Simulation summary

Calculations on NbP [P63/mmc] (started as wurtzite) with AM05 yield an energy relative to the I41md structure of 535.1 meV/atom.
With MACE-MPA-0 (machine-learned potential), we obtain for monoclinic ordered In$_{0.5}$Ga$_{1.5}$NAs [Pm] (uniaxially strained by +1% along [010], zero transverse strain) an energy relative to the unstrained cell of 0.602 meV/atom and a uniaxial stress, positive in tension of 1.071 GPa.
Calculations on CaF2-type nickel disilicide (pressurized to 9 GPa) with r2SCAN yield a density of states within about 0.2 eV of the Fermi level of 0.263 states/eV per atom and a mean Fermi velocity of 6.937 10⁵ m/s.
Calculations on tetragonal In$_{2}$Ba$_{3}$O$_{6}$ [I4/mmm] with PBEsol yield a mean electron effective mass of 0.30 m_e.
With PBE, we obtain for paraelectric LiNbO3 [R-3c] (-1% biaxial strain in the (11-20) plane) a lattice constant a of 5.191 Å, a lattice constant c of 13.64 Å, a density of 4.590 g/cm³, a mean distance to the nearest neighbour of 1.974 Å, a shortest distance from Li to its first shell of neighbours of 1.969 Å and a longest distance from Li to its first shell of neighbours of 1.980 Å. In experiments on unstrained LiNbO3 (R-3c), a = 5.138, c = 13.499 Å (diffraction). In experiments on unstrained LiNbO3 (R3c), the density is 4.7 g/cm³ (single crystal, Li-deficient).
With PBE0@PBE, we obtain for rhombohedral ordered Mg$_{0.5}$Cd$_{0.5}$S$_{0.5}$Te$_{0.5}$ [R3m] a calculated band gap of 2.1 eV.
Calculations on InGaTe2 [I222] (+0.8% biaxial strain in the (001) plane) with PBE yield an energy relative to the unstrained cell of 0.522 meV/atom and a mean in-plane stress, positive in tension of 0.354 GPa.
Calculations on Cd2ZnSeTe2 [P3m1] with PBEsol (remark: doubtful: the gap is so narrow that the bands may be inverted) yield a hole mass (harmonic mean over directions) of 0.158 m_e.